Simulation summary

With DFT (PBEsol), we obtain for muriate of potash (KCl) a length of lattice vector a of 6.262 Å, a crystal density of 2.017 g/cm³ and an average distance from each atom to its closest neighbor of 3.131 Å. As measured, it has a = 6.28 Å (298 K, x-ray diffraction) and a density of 2 g/cm³ (sylvite, specific gravity). Calculations on Cd2STe [P-4m2] with DFT (PBE) yield a length of lattice vector a of 4.431 Å, a cell length c of 6.235 Å, a crystal density of 5.216 g/cm³ and an average distance from each atom to its closest neighbor of 2.661 Å. With DFT (PBE), we obtain for TiZrBa2O6 [Pmm2] a length of lattice vector a of 4.148 Å, a b of 8.197 Å, a cell length c of 4.229 Å, a crystal density of 5.888 g/cm³, an average distance from each atom to its closest neighbor of 2.158 Å and a shortest Ba–neighbor distance in the first coordination shell of 2.844 Å. Calculations on Ru5Nb2Ta3 [P4/mmm] (biaxially strained by -1% in the (110) plane) with DFT (PBEsol) yield a length of lattice vector a of 3.029 Å, a cell length c of 16.79 Å, a crystal density of 13.30 g/cm³, an average distance from each atom to its closest neighbor of 2.674 Å, a shortest Ru–neighbor distance in the first coordination shell of 2.641 Å and a maximum distance from Ru to its first-shell neighbors of 3.197 Å. Calculations on NiRuSi4 [R-3m] (external pressure of 2 GPa) with DFT (PBEsol) yield a length of lattice vector a of 3.848 Å, a cell length c of 19.38 Å, a crystal density of 5.456 g/cm³, an average distance from each atom to its closest neighbor of 2.345 Å, a shortest Ni–neighbor distance in the first coordination shell of 2.318 Å and a maximum distance from Ni to its first-shell neighbors of 2.357 Å. Calculations on ZnMgO2 [Cm] (under uniaxial strain of -2% in the [100] direction) with DFT (PBE) yield a length of lattice vector a of 11.63 Å, a b of 3.323 Å, a cell length c of 7.777 Å, a crystal density of 4.150 g/cm³, an average distance from each atom to its closest neighbor of 1.988 Å and a shortest Zn–neighbor distance in the first coordination shell of 1.985 Å. With r2SCAN meta-GGA, we obtain for SnHfO4 [I41md] (external pressure of 15 GPa) a length of lattice vector a of 6.618 Å, a cell length c of 6.348 Å, a crystal density of 8.628 g/cm³, an average distance from each atom to its closest neighbor of 2.014 Å and an average Sn-site bond length (6 nearest neighbors) of 2.032 Å. With DFT (PBEsol), we obtain for CaMnBi2 [P4/nmm] (-2% biaxial strain in the (110) plane) a length of lattice vector a of 4.425 Å, a cell length c of 10.32 Å, a crystal density of 8.436 g/cm³, an average distance from each atom to its closest neighbor of 2.960 Å, a shortest Mn–neighbor distance in the first coordination shell of 2.762 Å and a maximum distance from Mn to its first-shell neighbors of 2.762 Å. Measurements on unstrained CaMnBi2 (P4/nmm) find a = 4.498, c = 11.069 Å (295 K, neutron powder diffraction). Calculations on VAgF6 [P42nm] with PBE+U yield a length of lattice vector a of 5.327 Å and a cell length c of 9.806 Å. Calculations on Ni2VLa6Tm [P4/mbm] with DFT (PBE) yield a length of lattice vector a of 12.28 Å and a cell length c of 3.750 Å. With DFT (PBEsol), we obtain for CoPdSi2 [P21] a length of lattice vector a of 4.591 Å, a b of 4.612 Å, a cell length c of 4.604 Å, a crystal density of 7.551 g/cm³, an average distance from each atom to its closest neighbor of 2.379 Å and a conventional-cell β of 91.81 °. Calculations on PdCo2Mn [P4mm] (under uniaxial strain of +1% in the [110] direction) with DFT (PBE) yield a length of lattice vector a of 2.760 Å, a cell length c of 6.787 Å, a crystal density of 8.970 g/cm³, an average distance from each atom to its closest neighbor of 2.502 Å, a shortest Pd–neighbor distance in the first coordination shell of 2.675 Å and a maximum distance from Pd to its first-shell neighbors of 2.760 Å. Calculations on Co3NiSi8 [C2/m] (-1.2% uniaxial strain along [001]) with DFT (PBE) yield a length of lattice vector a of 12.68 Å, a b of 3.822 Å, a cell length c of 6.505 Å, a crystal density of 4.926 g/cm³, an average distance from each atom to its closest neighbor of 2.313 Å and a shortest Ni–neighbor distance in the first coordination shell of 2.343 Å. Calculations on copper(I) orthovanadate (Cu3VO4) [I-42m] with DFT (PBE) yield a length of lattice vector a of 4.591 Å, a cell length c of 9.052 Å, a crystal density of 5.319 g/cm³, an average distance from each atom to its closest neighbor of 1.881 Å, a shortest V–neighbor distance in the first coordination shell of 1.777 Å and a maximum distance from V to its first-shell neighbors of 1.777 Å. Calculations on PtSeTe [P3m1] with PBE+D3(BJ) yield a length of lattice vector a of 3.923 Å, a cell length c of 4.900 Å, a crystal density of 10.21 g/cm³, an average distance from each atom to its closest neighbor of 2.610 Å, a shortest Se–neighbor distance in the first coordination shell of 2.587 Å and a maximum distance from Se to its first-shell neighbors of 2.587 Å. Calculations on NiN6H12O4 [C2/m] with r²SCAN+rVV10 yield a length of lattice vector a of 10.46 Å, a b of 6.581 Å, a cell length c of 5.758 Å, a crystal density of 2.019 g/cm³, an average distance from each atom to its closest neighbor of 1.128 Å and a conventional-cell β of 114.8 °. In the lab, NiN6H12O4 (C2/m) shows a = 10.628, b = 6.887, c = 5.974 Å (single crystal, 295 K, single-crystal X-ray diffraction, on the paper's own axes) and a density of 1.82 g/cm³ (trans, monoclinic, 295 K).